Simulation summary

Calculations on BaZn2B2 (barium zinc boride) in #139 with DFT-PBE yield a bulk modulus of 62 GPa.
Calculations on In3Al3P4As2 in Cm with DFT-r2SCAN yield a computed band gap of 1.86 eV.
Calculations on rock-salt PbSe (initially in the B1 phase) with MACE-MPA-0 (machine-learned potential) (remark: doubtful: it includes the strain energy of another functional's geometry) yield a formation energy of -0.57 eV/atom. In the lab, PbSe (Fm-3m) shows a formation enthalpy of -99.26 kJ/mol, or -0.5144 eV/atom (powder, oxide-melt solution calorimetry).
Calculations on CuSeSnTe in #160 with PET-OMat-S (machine-learned potential) yield a shear modulus (Hill average) of 18.08 GPa, a Young's modulus (Hill average) of 49.16 GPa, an elastic constant C11 of 77.53 GPa, an elastic constant C12 of 48.42 GPa, an elastic constant C13 of 46.04 GPa and an elastic constant C33 of 88.94 GPa.